{"formula": "half-Heusler TiNiSn", "xc": "GGA-PBE", "bulk modulus B [GPa]": 125, "expt.": "bulk modulus = 124.9 GPa"}
{"formula": "211 MAX phase Cr2AlC", "xc": "GGA-PBE", "bulk modulus B [GPa]": 176, "expt.": "bulk modulus = 138 GPa (sound velocities)"}
{"formula": "uraninite (UO2)", "xc": "r²SCAN+rVV10", "bulk modulus B [GPa]": 204, "expt.": "bulk modulus = 209 GPa (uraninite, 298 K, adiabatic)"}
{"formula": "LaB6", "sg": "Pm-3m", "xc": "HSEsol", "bulk modulus B [GPa]": 187, "expt.": "bulk modulus = 170 GPa (200 K, from elastic constants)"}
{"formula": "CdTe", "xc": "SCAN", "bulk modulus B [GPa]": 40, "expt.": "bulk modulus = 42.9 GPa"}
{"formula": "hexagonal Cs2W3O9(TeO3)", "sg": "P63, hexagonal", "xc": "rev-vdW-DF2", "bulk modulus B [GPa]": 58}
{"formula": "B1 NbC", "xc": "BLYP", "bulk modulus B [GPa]": 274, "expt.": "bulk modulus = 296 GPa"}
{"formula": "sinoite (Si2ON2)", "xc": "LDA", "bulk modulus B [GPa]": 128}
{"formula": "pseudobrookite-type MgTi2O5", "xc": "r²SCAN, Reuss's bound at 300 K", "bulk modulus B [GPa]": 169, "expt.": "bulk modulus = 158 GPa (karrooite, pseudobrookite type, disordered cations, isothermal, K' fixed at 4, high-pressure X-ray diffraction)"}
{"formula": "tetragonal GdVO4", "sg": "I41/amd, tetragonal", "xc": "r²SCAN+D3", "bulk modulus B [GPa]": 138, "expt.": "bulk modulus = 114.6 GPa (powder, ultrasonic measurements)"}
{"formula": "chalcopyrite ZnSnAs2", "xc": "HSE06+D3", "bulk modulus B [GPa]": 69}
{"formula": "alpha-Sr3(PO4)2", "sg": "R-3m", "xc": "r²SCAN+rVV10", "bulk modulus B [GPa]": 103, "expt.": "bulk modulus = 89.5 GPa (powder, room-temperature synchrotron XRD in multianvil press to 20 GPa)"}
{"formula": "Ni3Si", "sg": "Pm-3m", "xc": "PBE+D3", "bulk modulus B [GPa]": 236}
{"formula": "monoclinic As2Te3", "xc": "optB88-vdW", "bulk modulus B [GPa]": 26, "expt.": "bulk modulus = 24 GPa (powder, high-pressure X-ray diffraction)"}
{"formula": "GaSb", "case": "using the r2SCAN-rVV10 relaxed structure", "xc": "AFQMC, under hydrostatic pressure", "remark": "in a supercell of 8 atoms, carried to the infinite crystal by the RPA", "bulk modulus B [GPa]": 70, "expt.": "bulk modulus = 57 GPa"}
{"formula": "alpha-BiFeO3", "xc": "r²SCAN+D4, Reuss's bound, as under hydrostatic pressure", "bulk modulus B [GPa]": 110, "expt.": "bulk modulus = 100 GPa (powder, synchrotron XRD in a diamond anvil cell at room temperature)"}